Calculated properties

We ran r²SCAN on CaCuP (P63/mmc) (+3% uniaxial strain along [0001], other dimensions held) (remark: without LO-TO splitting) and found that its ω_max(Γ) is 293 1/cm. When zinc blende SiGe (F-43m) (+1.5% biaxial strain in the (001) plane) is calculated with PET-MAD-S 1.6 (machine-learned potential) (remark: without LO-TO splitting), the ω_max(Γ) is 405 1/cm. In the lab, Si0.5Ge0.5 (diamond-type random alloy, Fd-3m) shows a highest zone-centre phonon of 490 cm⁻¹ (film, 300 K, Raman scattering). When orthorhombic ZrWPBr (Pmm2) is calculated with PET-OMAD-S (machine-learned potential), the E_form is -0.44 eV/atom. We ran LDA on tetragonal TiWO5 (I4mm) (at 8 GPa) and found that its average volume per atom is 16.1 Å³ per atom. We ran GGA-PBE on tetragonal Zn2SSe (P-4m2) and found that its min. optical phonon freq. at Γ (imag. as negative) is 79.31 1/cm, its direction-averaged optical dielectric constant is 6.612 and its n_avg (long-wavelength limit, mean over directions) is 2.571. When layered antiperovskite Na4OI2 is calculated with GGA-PBEsol, the E_form is -1.37 eV/atom. We ran GFN1-xTB (tight binding) on trigonal Ge2Sn (P-3m1) (remark: without LO-TO splitting) and found that its ω_max(Γ) is 274 1/cm. We ran LDA (VWN) on orthorhombic ZrWMo (Imma) (+0.5% biaxial strain in the (001) plane) and found that its density of states within about 0.2 eV of the Fermi energy is 0.511 states/eV per atom. We ran PET-MAD-S 1.6 (machine-learned potential) on orthorhombic Tl2InI3 (Cmmm) and found that its VRH shear modulus G is 8.53 GPa and its Young's modulus (Voigt–Reuss–Hill average) is 22.10 GPa. We ran PBE+D3(BJ) on trigonal InGa3Te4 (P3m1) (+1% uniaxial strain along [1-100]) and found that its lattice parameter along the a axis is 4.162 Å, its unit-cell parameter c is 33.41 Å, its mass per unit volume is 5.562 g/cm³, its average nearest-neighbor distance ⟨d_NN⟩ is 2.629 Å, its d_min(In–first shell) is 2.609 Å and its maximum distance from In to its first-shell neighbors is 2.819 Å. We ran r²SCAN on a sheet of As2O3 and found that its electron affinity is 1.59 eV. When rhombohedral Al4PAs3 (R3m) is calculated with PET-MAD-S 1.6 (machine-learned potential), the elastic stiffness coefficient c44 is 36.25 GPa, the polycrystalline Poisson's ratio ν (Hill average) is 0.255, the calculated Vickers hardness (empirical relation) is 6.224 GPa, the speed of sound (longitudinal, polycrystalline) is 6.088 km/s, the isotropic aggregate V_S is 3.490 km/s and the Debye temperature Θ_D from the average sound velocity is 410.0 K. When an atomically thin sheet of TiSnS4 is calculated with GGA-PBE, the density of states within about 0.2 eV of the Fermi energy is 0.149 states/eV per atom. When monoclinic HfZrSe4 (C2/m) (+1.5% biaxial strain in the (100) plane) is calculated with PBE+D3(BJ), the calculated minimum direct band gap is 0.185 eV. We ran rSCAN on orthorhombic Sn3SiO8 (Cmmm) (Pmmm order with 50% unlike pairs) (remark: doubtful: it includes the strain energy of another functional's geometry) and found that its relative energy vs. Immm ordering is -14.18 meV per atom. We ran HSEsol on tetragonal tin dioxide (I-4) and found that its calculated E_gap is 3.79 eV. In experiments on SnO2 (P42/mnm), the band gap is 3.6 eV (n-type). We ran LDA on WMoGe2Si2 (Amm2) and found that its E_form is -0.29 eV/atom. We ran r²SCAN on tetragonal Cs2K3LiO2Te (P-4m2) and found that its E_form is -1.27 eV/atom. We ran PET-OMat-S (machine-learned potential) on tetragonal FePd3Co3Al (P-4m2) (remark: without LO-TO splitting) and found that its ω_max(Γ) is 305 1/cm. We ran GGA-PBE on cubic ScTi3N4 (Pm-3m) and found that its density of states within about 0.2 eV of the Fermi energy is 0.390 states/eV per atom, its VRH shear modulus G is 181.5 GPa, its Young's modulus (Voigt–Reuss–Hill average) is 440.1 GPa, its elastic stiffness coefficient c11 is 536.8 GPa, its elastic stiffness coefficient c12 is 114.0 GPa and its elastic stiffness coefficient c44 is 164.0 GPa. When NaGaSeTe (P-6m2) is calculated with PBE+D3(BJ), the density of states within about 0.2 eV of the Fermi energy is 1.080 states/eV per atom. When an atomically thin sheet of Nb2SeTe3 (+0.8% uniaxial strain along a shortest lattice vector) is calculated with GGA-PBEsol, the work function φ is 5.14 eV. When orthorhombic WMo (Cmme) is calculated with GGA-PBE, the bulk modulus is 282 GPa. When tetragonal ZnPbO2 (P4mm) (+1.6% uniaxial strain along [110]) is calculated with vdW-DF-cx (remark: doubtful: it relaxed to a cell whose proportions differ from the given one's by over 8%), the calculated minimum direct band gap is 1.963 eV.